{"compound": "MgGeN2", "space_group": "No. 166", "system": "+0.5% axial strain in the [11-20] direction", "method": "PBEsol", "remark": "doubtful", "mean lattice thermal conductivity at 300 K [W/(m K)]": 17.57, "lattice thermal conductivity along the c axis at 300 K [W/(m K)]": 14.53}
{"compound": "V2SiMoC4", "space_group": "No. 156", "system": "-1.5% equibiaxial strain in (0001)", "method": "SCAN", "volume [Å³/atom]": 11.2}
{"compound": "SrLaO4", "space_group": "No. 8", "method": "r2SCAN", "remark": "without LO-TO splitting", "highest zone-center phonon frequency [cm-1]": 1025}
{"compound": "InAl3N3P", "space_group": "No. 38", "method": "r2SCAN", "volume [Å³/atom]": 13.8}
{"compound": "MgLaZn2Ge2", "space_group": "No. 164", "method": "SevenNet-l3i5 (machine-learned potential)", "bulk modulus [GPa]": 60}
{"compound": "Ir2ZnZr", "space_group": "No. 139", "method": "N12", "volume [Å³/atom]": 15.5}
{"compound": "TaAl5", "space_group": "No. 123", "method": "rMS-RPBEl", "density of states within about 0.2 eV of the Fermi level [states/eV per atom]": 0.571}
{"compound": "AgAlTe2", "space_group": "P42/m", "method": "PBEsol", "formation energy [eV/atom]": -0.20}
{"compound": "Mg4SnSiO8", "space_group": "No. 82", "method": "MACE-MPA-0 (machine-learned potential)", "lowest optical phonon at the zone centre (negative if imaginary) [cm⁻¹]": 103.9}
{"compound": "Rb3YCl6", "space_group": "No. 148", "method": "r2SCAN", "mean electron effective mass [m_e]": 0.65}
{"compound": "KTaO3", "space_group": "No. 221", "system": "-2% axial strain in the [111] direction", "lab value": "unstrained KTaO3 (Pm-3m): smallest direct gap 4.15 eV (295 K, spectroscopic ellipsometry)", "method": "DD-r²SCANH", "theoretical smallest direct gap [eV]": 4.748}
{"compound": "Ru3As10P2", "space_group": "No. 2", "method": "HSE06", "density [g/cm³]": 6.777, "mean distance to the nearest neighbour [Å]": 2.372, "lattice constant a [Å]": 4.970, "lattice constant b [Å]": 7.567, "lattice constant c [Å]": 7.954, "mean distance from P to its 4 nearest neighbours [Å]": 2.374}